Calculated properties

When cubic YOH (F-43m) is calculated with vdW-DF3-opt1, the m_h* (harmonic average over directions) is 1.743 m_0.

We ran MACE-MPA-0 (machine-learned potential) on Ru8W (I4/mmm) and found that its incompressibility is 330 GPa.

We ran PET-OMat-S (machine-learned potential) on Pb2Sn4S3Te3 (P3m1) and found that its ΔE_f is -0.38 eV/atom.

We ran DFT-HSE06 on CdUO4 (R-3m) (biaxial ε_∥ = +3%, (0001) plane) and found that its computed minimum direct band gap is 3.720 eV and its m_h* (harmonic average over directions) is 2.050 m_0.

We ran evGW0@r2SCAN on Ga6InAs7 (R3m) (biaxial ε_∥ = -2.4%, (0001) plane) and found that its computed band gap is 1.20 eV.

We ran N12 on Cu3V (Fm-3m) and found that its lowest optical-branch frequency at the BZ center (negative for an imaginary mode) is 182.4 cm-1.

We ran DFT-PBEsol on Ti5Zn3 (Cmmm) and found that its ΔE_f is -0.14 eV/atom.

When Y2MnS4 (Cmc21) (spins alternating (001) planes) is calculated with DFT-r2SCAN, the net magnetic moment μ is 0.00 Bohr magnetons per atom.

We ran DFT-r2SCAN on AlRu9 (P-6m2) and found that its near-Fermi-level density of states (DOS, window half-width ≈ 0.2 eV) is 0.767 states/eV per atom.

We ran DFT-PBEsol on Pb2Cd2SbPAs2 (P1) and found that its computed band gap is 0.00 eV.

We ran DFT-r2SCAN on HfTi3Si4 (Pmmm) (-3% uniaxial strain along [100], other dimensions held) and found that its mean distance to the closest neighbouring atom is 2.601 angstrom, its minimum distance from Si to its nearest neighbors is 2.571 angstrom and its maximum first-shell bond length around silicon is 2.921 angstrom.

We ran DFT-PBEsol on Sc10MnRu (P-1) and found that its density is 3.973 g/cm³, its mean distance to the closest neighbouring atom is 2.749 angstrom, its length of lattice vector a is 5.753 angstrom, its b is 6.527 angstrom, its unit-cell parameter c is 7.711 angstrom and its ⟨d⟩ from the Mn site to its 8 NNs is 2.694 angstrom.

We ran DFT-HSE06 on wurtzite gallium(III) phosphide (P6_3mc) (under an applied pressure of 6 GPa) and found that its computed band gap is 2.15 eV. In experiments on GaP (P63mc), the band gap is 2.19 eV (nanostructure, film, 10 K, photoluminescence excitation).

We ran DFT-PBEsol on layered LiCrO2 (R-3m) (+0.8% uniaxial strain along [0001]) (remark: not the ground state; without LO-TO splitting) and found that its highest-frequency Γ mode without LO–TO splitting is 563 cm-1. Experimentally, unstrained LiCrO2 (R-3m) has a highest zone-centre phonon of 589 cm⁻¹ (powder, Raman scattering at ambient conditions).

When GaRuMg (Amm2) is calculated with vdW-DF3-opt1, the near-Fermi-level density of states (DOS, window half-width ≈ 0.2 eV) is 0.369 states/eV per atom.

When Ag3Pt4 (I4/mmm) is calculated with DFT (LDA), the near-Fermi-level density of states (DOS, window half-width ≈ 0.2 eV) is 1.033 states/eV per atom.